Simulation summary

r²SCAN predicts that La4Zn3 (R-3) has a volume per atom of 27.3 Å³/atom. GGA-PBEsol predicts that FeNi (R-3m) has a volume per atom of 10.8 Å³/atom. When FeNi (P4/mmm) is measured, the volume is 11.49 Å³/atom (diffraction). Stillinger-Weber (force field) gives Cd4Hg3Se3Te4 (R3m) a volume per atom of 31.1 Å³/atom. Stillinger-Weber (force field) predicts that ordered Hg0.4Cd0.6S0.8Te0.2 (R3m) has a volume per atom of 26.4 Å³/atom. HSE06+D3 predicts that AuCl3 (P21/c) (pressure: 1 GPa) has a volume per atom of 25.9 Å³/atom. Measurements on AuCl3 (P21/c) at ambient pressure find a volume of 26.81 Å³/atom (diffraction). PET-OMat-S (machine-learned potential) gives Ca2RuRhO6 (C2/m) a volume per atom of 11.4 Å³/atom. MACE-MPA-0 (machine-learned potential) predicts that Ba3Bi2O7 (I4/mmm) has a volume per atom of 18.4 Å³/atom. GGA-PBEsol predicts that Sn3Ge2Si3 (P3m1) (at 1 GPa) has a volume per atom of 25.3 Å³/atom. GGA-PBEsol gives Pb4MnSe2Te3 (I4mm) (biaxially strained by +2.4% in the (001) plane) (remark: not the ground state) a volume per atom of 30.9 Å³/atom. HSE predicts that RuAl2 (I4/mmm) has a volume per atom of 13.6 Å³/atom. rigid-ion Morse (force field) gives BaCaAl4O8 (Pm) (-1.5% biaxial strain in the (100) plane) a volume per atom of 10.9 Å³/atom. vdW-DF-C09 predicts that Li8Ge (I4/mmm) has a volume per atom of 17.7 Å³/atom. r²SCAN predicts that IrCo5Al6 (Cmmm) has a volume per atom of 11.7 Å³/atom. GGA-PBEsol predicts that Rb3Cs3Cd6AsP5 (P31m) (-1.5% [1-100] uniaxial strain) has a volume per atom of 30.6 Å³/atom. MACE-MPA-0 (machine-learned potential) predicts that CaCuO2 (Cmmm) (pressure: 12 GPa) has a volume per atom of 11.1 Å³/atom. GGA-PBEsol predicts that MnAg5Al (P4/mmm) (remark: doubtful) has a volume per atom of 17.2 Å³/atom. MACE-MPA-0 (machine-learned potential) predicts that Ta5CN4 (R-3m) (at 1.5 GPa) has a volume per atom of 11.0 Å³/atom. r²SCAN predicts that L1₂-ordered Pt3Ag (+1% [110] uniaxial strain) has a volume per atom of 15.7 Å³/atom. Experiment gives unstrained Pt3Ag (Pm-3m) a volume of 14.83 Å³/atom (diffraction). r²SCAN predicts that TlSe-type In0.5Ga0.5Se has a volume per atom of 26.1 Å³/atom. rev-vdW-DF2 predicts that SnCl3Br (Pmn21) (remark: doubtful: two programs disagree under rev-vdW-DF2) has a volume per atom of 33.0 Å³/atom. r²SCAN predicts that NbMn8Fe3 (P3m1) (remark: doubtful: it relaxed to a cell whose proportions differ from the given one's by over 8%) has a volume per atom of 13.7 Å³/atom. optB88-vdW predicts that CO2 (P42/mnm) (at 4 GPa) has a volume per atom of 11.3 Å³/atom. In the lab, CO2 (Pa-3) at ambient pressure shows a volume of 14.82 Å³/atom (150 K, diffraction). r²SCAN predicts that Sc2Rh4Pd2B (I4/mmm) has a volume per atom of 14.3 Å³/atom. MACE-MPA-0 (machine-learned potential) gives MoCoCu2 (P4/mmm) a volume per atom of 12.7 Å³/atom.